{"compound": "Ge5SiN8", "space_group": "Pm, #6", "method": "PBEsol", "calculated lowest direct band-gap energy E_dir [eV]": 2.498}
{"compound": "Sn2SSe3", "space_group": "P-3m1, #164", "system": "-1% isotropic strain within the (0001) plane", "method": "r2SCAN+D3(BJ)", "calculated lowest direct band-gap energy E_dir [eV]": 1.287}
{"compound": "wurtzite ZnTe", "space_group": "P63mc", "method": "PBE0@PBE", "calculated lowest direct band-gap energy E_dir [eV]": 2.665, "lab value": "ZnTe (P63mc): band gap 2.3 eV (nanostructure, micro-photoluminescence of single nanowires at room temperature)"}
{"compound": "Ge2SeTe", "system": "atomically thin sheet, under an in-plane biaxial strain of +1%", "method": "HSE06@PBE", "calculated lowest direct band-gap energy E_dir [eV]": 1.071}
{"compound": "SnSiO4", "space_group": "C2, #5", "method": "LDA", "calculated lowest direct band-gap energy E_dir [eV]": 3.198}
{"compound": "HfSiC2", "space_group": "R3m, #160", "method": "PBE", "calculated lowest direct band-gap energy E_dir [eV]": 1.265}
{"compound": "CsBiO2", "space_group": "C2/c", "method": "HSE06@PBE", "calculated lowest direct band-gap energy E_dir [eV]": 3.438}
{"compound": "InGaN2", "space_group": "P3m1", "method": "MS2", "calculated lowest direct band-gap energy E_dir [eV]": 0.270, "lab value": "In0.5Ga0.5N (alloy, wurtzite, P63mc): band gap 1.75 eV (film, 295 K, optical absorption)"}
{"compound": "α-GaPO4", "space_group": "P3121", "system": "+3.6% biaxial strain in the (0001) plane", "method": "LDA", "calculated lowest direct band-gap energy E_dir [eV]": 4.694, "lab value": "unstrained GaPO4 (P3121): band gap 7.1 eV"}
{"compound": "Al3InPAs3", "space_group": "Pm, #6", "system": "uniaxial strain ε = -2.4% along [001]", "method": "PBEsol", "calculated lowest direct band-gap energy E_dir [eV]": 1.196}
{"compound": "ZnMg5O6", "space_group": "Cmmm, #65", "method": "PBE+D4", "calculated lowest direct band-gap energy E_dir [eV]": 3.557}
{"compound": "Zr2TiHfO8", "space_group": "I-42m, #121", "system": "+2.25% isotropic strain within the (001) plane", "method": "GW (G₀W₀@PBE)", "calculated lowest direct band-gap energy E_dir [eV]": 5.179}
{"compound": "AlGaN2", "space_group": "Cm, #8", "system": "-3.6% isotropic strain within the (100) plane", "method": "HSE06@PBE", "calculated lowest direct band-gap energy E_dir [eV]": 4.304}
{"compound": "GaInO3", "space_group": "R-3, #148", "system": "16 GPa", "method": "HSE06@PBE", "calculated lowest direct band-gap energy E_dir [eV]": 4.112, "lab value": "GaInO3 (β-Ga2O3 type, C2/m) at ambient pressure: band gap 3.3 eV (approximate)"}
{"compound": "β-copper aluminum oxide", "system": "+3% isotropic strain within the (010) plane", "method": "PW91", "calculated lowest direct band-gap energy E_dir [eV]": 0.708}
{"compound": "Zn5Se2Te3", "space_group": "I-4m2, #119", "system": "uniaxial strain ε = +1.5% along [001]", "method": "PBE", "calculated lowest direct band-gap energy E_dir [eV]": 0.839}